Computed values

perovskite KZnF₃ in Pm-3m, neutral K monovacancy, supercell size: 35 atoms / DFT-r2SCAN (remark: doubtful) / net μ_spin per cell 1 μB
Cs₂PdC₂(11-20) surface in P-3m1, 11.5 Å thick / DFT-PBE / calculated smallest direct gap 1.550 eV
B2 MgAu in Pm-3m, (110) surface, 14.0 Å film / PET-MAD-S 1.6 (machine-learned potential) / γ_surf 0.99 J/m2
In₂GaScAl₂N₆ in Cm / PET-OMAD-S (machine-learned potential) / volume 12.7 Å³/atom
Hf₃TiC₄ in R-3m, neutral B interstitial, supercell size: 32 atoms / DFT-PBE / DOS within ~0.4 eV of E_F 0.180 states/eV per atom
Hf₂Ti₂CN₃ in R3m / DFT-PBE (remark: doubtful: it includes the strain energy of another functional's geometry) / E_f -1.70 eV/atom
HfZr4N5 in C2/m, neutral Zr vacancy (site 1 of 2), 30-atom cell / rev-vdW-DF2 / DOS within ~0.4 eV of E_F 0.253 states/eV per atom
FeNiI₄ in P2₁/m / DFT-r2SCAN / net spin moment 1.00 μB/atom
Tl₂O in R-3m, 2D sheet, 2 ML / DFT-r2SCAN / directional harmonic mean hole mass ⟨1/m_h*⟩⁻¹ 0.525 m_e
SiC in R3m, neutral C vacancy, under +2% of biaxial strain in the (111) plane, 54-atom cell / DFT-PBEsol / average outward relaxation of the first-neighbor shell around the defect -0.009 Å / largest displacement of a host atom 0.186 Å
SnSi₃(10-10) surface in P-3m1, H-terminated 3.5 Å slab / revTPSS / calculated VBM–CBM gap 1.22 eV
wolframite InTaO₄ / DFT-r2SCAN / a 4.842 Å / cell parameter along the b axis 5.799 Å / lattice constant c 5.168 Å / mass density 8.234 g/cm3 / mean distance to the closest neighbouring atom 1.962 Å / β (conventional cell) 91.32 deg [expt.: a = 4.832 Å (powder XRD, on the paper's own axes)]
TaNbSe2S2I4, sheet / DFT-PBEsol / mean distance to the closest neighbouring atom 2.533 Å / thickness t measured between outermost atomic centres 4.366 Å / a 7.051 Å / cell parameter along the b axis 11.76 Å / average distance between Nb and its 9 nearest neighbours 2.756 Å / average distance between Ta and its 9 nearest neighbours 2.749 Å
Ni₂GaBi in Pmc2₁ / RPBE / calculated VBM–CBM gap 0.00 eV
Hf₂Ta₂NbCN₄ in Cm / DFT-PBE / volume 11.4 Å³/atom
Cs₂CuF₆ in Fm-3m, substitutional O impurity at the F site, dopant: O, 16.7% / DFT-PBE (remark: doubtful) / DOS within ~0.4 eV of E_F 0.646 states/eV per atom / spin polarisation in the vicinity of the Fermi level -39.05 %